DFT results

Formula	Space group	Case	Method	Remark	Result	experiment
chalcopyrite zinc tin arsenide	-	+1.5% biaxial strain in the (001) plane, other dimensions held	HSE06	-	nearest-neighbor distance averaged over all atoms 2.544 Å; smallest first-neighbour distance of arsenic 2.513 Å; longest As bond length in the first coordination shell 2.637 Å	-
NbSi2O6	P-31m	-0.75% uniaxial strain along [0001]	r2SCAN	-	electronic DOS in a window of about ±0.2 eV centered on the Fermi energy 0.619 states/eV per atom; strain energy 0.545 meV/atom; uniaxial stress σ (positive in tension) -2.482 GPa	-
TaW2SiMo2	I4/mmm	-	PET-OMat-S (machine-learned potential)	-	cell volume per atom 15.8 Å³/atom	-
Ga3AlNSb3	R3m	-	OFR2	doubtful: it includes the strain energy of another functional's geometry	formation energy per atom 0.00 eV/atom	-
AgIn5	I4/mcm	at 1 GPa	HSE12	-	cell volume per atom 24.5 Å³/atom	-
ordered Fe5Sn0.5Si0.5	C2/m	-	PBEsol	-	formation energy per atom -0.09 eV/atom	-
Y3PdNiCuIn3	P-6	-	HSE06	without LO-TO splitting	ω_max(Γ) 190 cm^-1	-
Ca2Al3GaTe8	C2	-	PBEsol	doubtful: it relaxed to a cell whose proportions differ from the given one's by over 8%	cell volume per atom 32.0 Å³/atom	-
SrMoS4	I41/amd	-	PBEsol	-	cell volume per atom 28.1 Å³/atom	-
TaMoN	P4/nmm	+1% uniaxial strain along [001]	PET-OMAD-S (machine-learned potential)	-	cell volume per atom 12.2 Å³/atom	unstrained TaMoN (P4/nmm): volume 12.34 Å³/atom (diffraction)
NbW3S7Se	P3m1	at 2 GPa	r2SCAN+rVV10	-	electronic DOS in a window of about ±0.4 eV centered on the Fermi energy 0.200 states/eV per atom	-
AuGaTe2	I4/mcm	-	PBEsol	-	cell volume per atom 23.2 Å³/atom	-